Within DFT (r2SCAN), hexagonal TaSi (space group #187) is found to have an atomic volume of 16 Å³/atom.
tetragonal Ta2CrIr (space group #123) (under an applied pressure of 4 GPa) was studied in hybrid DFT (HSE06), where its atomic volume equals 15 Å³/atom.
Within hybrid DFT (HSE06), tetragonal Y2ZnGa3Al4 (space group #115) is found to have an atomic volume of 19 Å³/atom.
Within HISS, Ag2CdVTe4 (space group I-42m) (-1% uniaxial strain along [001]) (remark: doubtful: it relaxed to a cell whose proportions differ from the given one's by over 8%) is found to have an atomic volume of 32 Å³/atom.
Within MACE-MPA-0 (machine-learned potential), hexagonal TiRh3 (space group #194) is found to have an atomic volume of 14 Å³/atom. Experimentally, TiRh3 (Pm-3m) has a volume of 13.96 Å³/atom (diffraction).
Within r2SCAN+SOC, PtAu2In (space group I-4m2) is found to have an atomic volume of 17 Å³/atom.
tetragonal Ba2InO3F (space group #129) was studied in PET-OMAD-S (machine-learned potential), where its atomic volume equals 17 Å³/atom.
Within hybrid DFT (HSE06), wurtzite GaAs (space group #186) is found to have an atomic volume of 23 Å³/atom. In experiments on GaAs (F-43m), the volume is 22.59 Å³/atom (diffraction).
orthorhombic TiCuGaAl (space group #47) was studied in HSE12s, where its atomic volume equals 15 Å³/atom.
cubic Mn3Ir (space group #221) was studied in optB86b-vdW, where its atomic volume equals 12 Å³/atom.
Within PET-OMat-S (machine-learned potential), hexagonal ScRh3B2 (space group #191) is found to have an atomic volume of 13 Å³/atom.
1T-TaSe2 (space group #164) (-1% [1-100] uniaxial strain) was studied in rVV10, where its atomic volume equals 23 Å³/atom. Measurements on unstrained TaSe2 (P63/mmc) find a volume of 21.75 Å³/atom (diffraction).
Within rSCAN, cubic PtAg3 (space group #221) (-1% [001] uniaxial strain) is found to have an atomic volume of 17 Å³/atom.
trigonal HfNbSi2C4 (space group #156) (under biaxial strain of -1.5% in the (0001) plane) was studied in MACE-MPA-0 (machine-learned potential), where its atomic volume equals 13 Å³/atom.
monoclinic Ba2N2F (space group #15) (under biaxial strain of -2% in the (001) plane) was studied in DFT (r2SCAN), where its atomic volume equals 19 Å³/atom.
Within hybrid DFT (HSE06), orthorhombic In4AsBi3 (space group #25) is found to have an atomic volume of 36 Å³/atom.
tetragonal NiAgIn4 (space group #123) was studied in DFT-LDA, where its atomic volume equals 20 Å³/atom.
trigonal Ga3AlN3Sb (space group #156) was studied in hybrid DFT (HSE06), where its atomic volume equals 15 Å³/atom.
tetragonal HgCd2S2Se (space group #119) was studied in DFT (r2SCAN), where its atomic volume equals 27 Å³/atom.
Within hybrid DFT (HSE06), hexagonal YN (space group #194) is found to have an atomic volume of 17 Å³/atom. Experiment gives YN (Fm-3m) a volume of 14.50 Å³/atom (diffraction).
Within MACE-MPA-0 (machine-learned potential), B2 TiRh (space group #221) is found to have an atomic volume of 15 Å³/atom. Experimentally, TiRh (P4/mmm) has a volume of 14.60 Å³/atom (diffraction).
Nb4Co4Ga2BiSb (space group I-4) was studied in hybrid DFT (HSE06), where its atomic volume equals 16 Å³/atom.
tetragonal HfTiN2O (space group #107) was studied in SCAN, where its atomic volume equals 16 Å³/atom.
LiTaSe2 (space group P-6m2) was studied in DFT-LDA, where its atomic volume equals 18 Å³/atom.